{"compound": "Ti5ON4", "space_group": "Immm", "method": "DFT (r2SCAN)", "formation energy [eV per atom]": -2.08}
{"compound": "NiScTe2", "space_group": "Pmna", "method": "DFT (r2SCAN)", "formation energy [eV per atom]": -0.85}
{"compound": "Cs2Rb4CaV2O8Te", "space_group": "P-3m1", "method": "DFT (r2SCAN)", "formation energy [eV per atom]": -2.36}
{"compound": "GeB4O7", "space_group": "Pmn21", "method": "hybrid DFT (HSE06)", "formation energy [eV per atom]": -2.24}
{"compound": "NbAg", "space_group": "Cmme", "method": "DFT (r2SCAN)", "formation energy [eV per atom]": 0.09}
{"compound": "BaSrCa5Bi2SiO6", "space_group": "Cm", "method": "DFT (r2SCAN)", "formation energy [eV per atom]": -2.61}
{"compound": "Rh3Ge", "space_group": "Pm-3m", "method": "r2SCAN+rVV10", "formation energy [eV per atom]": -0.22}
{"compound": "CeB2", "space_group": "P6/mmm", "method": "DFT (r2SCAN)", "formation energy [eV per atom]": -0.53}
{"compound": "Co8(TeO4)(SO4)7", "space_group": "Cmm2", "method": "hybrid DFT (HSE06)", "formation energy [eV per atom]": -1.45}
{"compound": "Ti8Ta4PtAu11C8", "space_group": "R-3m", "method": "DFT (r2SCAN)", "formation energy [eV per atom]": -0.64}
{"compound": "Li9B10C10", "space_group": "R-3m", "method": "r2SCAN+D4", "formation energy [eV per atom]": -0.38}
{"compound": "Ni2SiO4", "space_group": "Fd-3m", "method": "r2SCAN+U", "formation energy [eV per atom]": -2.05, "measured": "formation enthalpy = -1390 kJ/mol (powder, 298.15 K)"}
{"compound": "CaMgTe2", "space_group": "P-3m1", "method": "r2SCAN+rVV10", "formation energy [eV per atom]": -1.44}
{"compound": "Na8HfSi6O18", "space_group": "R-3m", "method": "DFT (r2SCAN)", "formation energy [eV per atom]": -2.78}
{"compound": "ZnIn2GeN4", "space_group": "I-42m", "method": "DFT (r2SCAN)", "formation energy [eV per atom]": -0.17}
{"compound": "Ga6Sb5Se6", "space_group": "P2", "method": "r2SCAN+D4", "formation energy [eV per atom]": -0.44}
{"compound": "LuPuO4", "space_group": "R-3m", "method": "DFT (r2SCAN)", "formation energy [eV per atom]": -3.48}
{"compound": "ScTaW2C4", "space_group": "Pnnm", "method": "DFT (r2SCAN)", "formation energy [eV per atom]": -0.47}
{"compound": "Ti2MnOs3", "space_group": "P-3m1", "method": "DFT (r2SCAN)", "formation energy [eV per atom]": -0.51}
{"compound": "YNi3", "space_group": "P-4m2", "method": "DFT (r2SCAN)", "formation energy [eV per atom]": -0.28}
{"compound": "Ba2NiTiO6", "space_group": "P-3m1", "method": "r2SCAN+U", "formation energy [eV per atom]": -2.57}
{"compound": "WReC", "space_group": "P6_3mc", "method": "DFT (r2SCAN)", "formation energy [eV per atom]": 0.01}
{"compound": "CsGdO2", "space_group": "P6_3/mmc", "method": "r2SCAN+rVV10", "formation energy [eV per atom]": -2.89}
{"compound": "SrCaTeSe", "space_group": "P4/nmm", "method": "r2SCAN+rVV10", "formation energy [eV per atom]": -2.15}